orthorhombic Al2Ga2AsSb3 [Pmm2, No. 25], neutral antimony-on-arsenic antisite, 32 atoms/cell by HSE06 hybrid DFT -> calculated widest gap in the density of states around E_F 0.937 eV, calculated HOMO-LUMO gap 0.937 eV
tetragonal In2AgAu6(100) [P4_2/mnm, No. 136], 13.3 Å thick film by GGA-PBEsol -> E_vac − E_F 4.58 eV
tetragonal Sn2NiFeNb2 [I-42d, No. 122] by DFT-LDA -> volume per atom 16.9 A^3/atom
trigonal Nb6Mg3O11 [P-3m1, No. 164], substitutional lithium on the niobium site, substitution level 1/12 by DFT-LDA (remark: doubtful: it includes the strain energy of another functional's geometry) -> substitutional energy 1.05 eV
orthorhombic SnHf2GeO8 [Pmmm, No. 47], neutral vacant oxygen site (site 1 of 6), 24-site supercell, all Δμ = 0 relative to the elemental phases by TPSS (remark: doubtful: it includes the strain energy of another functional's geometry) -> ΔE_f 3.94 eV
Be2Y2SiO7 [P-421m], (100) surface, 3.6 Å film by r2SCAN meta-GGA -> surface energy σ 1.45 J/m2
tetragonal PtNb2Si2 [P4/mbm, No. 127], substitutional gold on the platinum site, substitution level 1/6 by r2SCAN meta-GGA -> average DOS within approximately ±0.4 eV of the Fermi level 0.534 states/eV per atom
tetragonal AlZn7(100) [I4/mmm, No. 139], 9.7 Å thick film by r2SCAN meta-GGA -> average DOS within approximately ±0.2 eV of the Fermi level 0.336 states/eV per atom
AgAlO2 [P63/mmc] by TPSSh -> calculated widest gap in the density of states around E_F 2.400 eV, calculated HOMO-LUMO gap 2.400 eV [experiment: AgAlO2 (Pna21): band gap = 2.95 eV (powder)]
perovskite calcium hafnium sulfide(100), 7.0 Å thick film by HSEsol -> IP 6.56 eV
Cu3In2GaSe6 [C2] by DFT-LDA (remark: doubtful: it includes the strain energy of another functional's geometry) -> formation enthalpy -0.41 eV per atom
MgCu4P2, (001) film, about 9 Å thick (on the ordered crystal's own axes), with Cd for the outermost Mg by HSE06 hybrid DFT -> calculated band gap 0.00 eV
hexagonal Al3ZnCa3Ge2(10-10) [P-62m, No. 189], 6.0 Å thick film by HSE06 hybrid DFT -> calculated band gap 0.00 eV
tetragonal HfTiCN [P4mm, No. 99], substitutional vanadium on the titanium site (next to 5 C and 1 N), substitution level 1/12 by GGA-PBEsol -> average DOS within approximately ±0.4 eV of the Fermi level 0.303 states/eV per atom
rhombohedral Yb9Si13Ge2 [R3, No. 146], dopants far apart by PET-OMat-S (machine-learned potential) -> binding energy E_b of the defect pair (negative for attraction) 0.004 eV
triclinic Zn10Cu2Sc [P-1, No. 2], neutral interstitial boron, 26 atoms/cell by HSE06 hybrid DFT -> average DOS within approximately ±0.4 eV of the Fermi level 0.201 states/eV per atom
trigonal Mo4W3Nb2(10-10) [P-3m1, No. 164], 7.7 Å thick film by rev-vdW-DF2 -> calculated band gap 0.00 eV
Sr2Sn2Bi [Cmmm], (110) surface, 13.1 Å film by vdW-DF -> average DOS within approximately ±0.2 eV of the Fermi level 0.406 states/eV per atom
triclinic Mg7PTe8 [P1, No. 1], intermediate pair by r2SCAN meta-GGA (remark: doubtful: a label or description may not fit the structure that was computed) -> binding energy E_b of the defect pair (negative for attraction) -0.723 eV
SrPd2P4, (100) film, about 10 Å thick (on the ordered crystal's own axes) by vdW-DF-cx -> calculated band gap 0.00 eV
Hf2Mo3Si4 [P21/c], (010) surface, 13.4 Å film by HSEsol (remark: doubtful: it includes the strain energy of another functional's geometry) -> surface energy σ 2.58 J/m2
cubic CdMg3Se4 [P-43m, No. 215], neutral cadmium-on-magnesium antisite, 32-site supercell, all Δμ = 0 relative to the elemental phases by HSE06 hybrid DFT (remark: doubtful: it includes the strain energy of another functional's geometry) -> ΔE_f 1.31 eV
rhombohedral Al2Ag4Mg [R-3m, No. 166], substitutional tin on the magnesium site, substitution level 1/4 by HSE06 hybrid DFT -> substitutional energy 1.37 eV
Ag2ZnSiS4 [Pc], Te substituting for S (site 4 of 4), 1 in 16 by HSE06 hybrid DFT -> calculated widest gap in the density of states around E_F 2.660 eV, calculated HOMO-LUMO gap 2.660 eV [experiment: undoped Ag2ZnSiS4 (Pc): optical gap = 3.28 eV]
Ti2PtAl3 [P63/mmc] by GGA-PBEsol -> average DOS within approximately ±0.4 eV of the Fermi level 0.956 states/eV per atom, near-E_F spin polarization -2.30 %, polycrystalline shear modulus in the Voigt-Reuss-Hill approximation 91.50 GPa, Young's modulus (Voigt–Reuss–Hill average) 227.0 GPa, second-order elastic constant C11 257.9 GPa, second-order elastic constant C12 69.91 GPa
orthorhombic Hg2Mg2RbAs3 [Pmmm, No. 47] by DFT-LDA -> calculated band gap 0.00 eV
monoclinic Cd2Sr3P4 [C2/m, No. 12], substitutional germanium on the phosphorus site (8-fold site), substitution level 1/16 by r2SCAN meta-GGA -> cell parameter a 16.15 angstrom, b lattice parameter 4.343 angstrom, c-axis lattice parameter 6.955 angstrom, mean distance between the dopant and the closest atom 2.352 angstrom, volume change per atom 0.734 %
tetragonal AlCu2Ta(110) [P4/mmm, No. 123], 8.1 Å thick film by r2SCAN meta-GGA -> E_vac − E_F 4.41 eV
tetragonal Ni2PdSi3 [P4mm, No. 99], substitutional tin on the silicon site (site 1 of 6), substitution level 1/24 by HSE06 hybrid DFT -> average DOS within approximately ±0.4 eV of the Fermi level 0.236 states/eV per atom
monoclinic HgBa2AsSb [P2_1/m, No. 11] by GGA-PBEsol -> polycrystalline shear modulus in the Voigt-Reuss-Hill approximation 13.57 GPa, Young's modulus (Voigt–Reuss–Hill average) 34.95 GPa, Voigt-Reuss-Hill Poisson ratio ν_VRH 0.288, speed of sound (longitudinal, polycrystalline) 2.683 km/s, polycrystalline shear wave velocity 1.465 km/s, elastic Debye temperature θ_D 148.3 K
trigonal TaHf3S7Se [P3m1, No. 156], substitutional bromine on the sulfur site (site 4 of 7), substitution level 1/28 by BEEF-vdW (remark: doubtful: the average over energy may be far from the value at the Fermi level itself, and can even change the other way) -> average DOS within approximately ±0.4 eV of the Fermi level 0.171 states/eV per atom
ZnIn2Se4 [P3m1], sheet, 1 layer by HSE06+D3(BJ) (remark: doubtful: the run may have ended in a false, metastable or unconverged electronic or spin state) -> electron affinity χ 6.63 eV